According to RPBE, a (111)-oriented surface of Cu6CaO8 (Fm-3m) has a H adsorption energy (RPBE) of -1.61 eV, a S adsorption energy (RPBE) of -1.82 eV and a RPBE adsorption energy of H relative to that of S of 0.22 eV.

According to r2SCAN, Ta2NbIr (Fm-3m) has a magnetization M of 0.00 μB per atom.

According to HSE06, CdSb2O6 (P-31m) has a calculated minimum direct band gap of 3.85 eV and a calculated electronic band gap Eg with SOC included of 3.53 eV. When it is measured, the band gap is 3.48 eV (powder, diffuse reflectance).

According to r²SCAN+rVV10, Na2AgAl3P6S18 (C2) has a magnetization M of 0.00 μB per atom.

At the r2SCAN level, Rh5BaP2 (Immm) shows a ρ of 9.04 g/cc, an energy relative to the most stable decomposition products of 15 meV atom⁻¹, a crystal binding energy relative to isolated atoms of 5.23 eV per atom and an electronic density of states at the Fermi level N(EF) of 0.35 per eV per atom.

According to r²SCAN+rVV10, the (10-13) surface of NaTl (P63/mmc) has an E_surf of 0.43 J/m^2.

At the r²SCAN+rVV10 level, PtLa3Cl3 (I4132) shows a formation enthalpy of -2.03 eV per atom.

At the r2SCAN level, a (112)-oriented surface of Ga2PdTb (Cmcm) shows an E_vac − EF of 3.96 eV.

According to r²SCAN+U, NiTeO3 (Pnma) has a ρ of 6.63 g/cc.

According to r²SCAN+D3, HoTe3 (Cmcm) has a formation enthalpy of -1.06 eV per atom.

At the r2SCAN level, the (010) surface of CaMgF4 (C2/c) shows an E_surf of 0.62 J/m^2.

At the r2SCAN level, the (211) surface of ScNbNi2Sn2 (I-42d) (no spin) (remark: may be polar) shows an E_surf of 2.15 J/m^2.

At the a search for hops corrected in HSE06 (with a learned potential, which alone relaxed some or all structures) level, Sr2BaSiO5 (I4/mcm) (ion: Cu, by: interstitial, directions: 1) shows a HSE06 diffusion barrier for interstitial copper along the most favourable path of 0.554 eV.

At the r²SCAN+U level, Ni6GeO8 (Fm-3m) shows a formation enthalpy of -1.39 eV per atom.

At the r2SCAN level, a (001)-oriented surface of C11b NbSi2 shows an E_vac − EF of 4.20 eV. In the lab, NbSi2 (P6222) shows a work function of 4.18 eV (298 K).

According to r2SCAN, Zr5CN4 (R-3m) has a shear modulus of elasticity of 163 GPa and a Young's modulus of 404 GPa.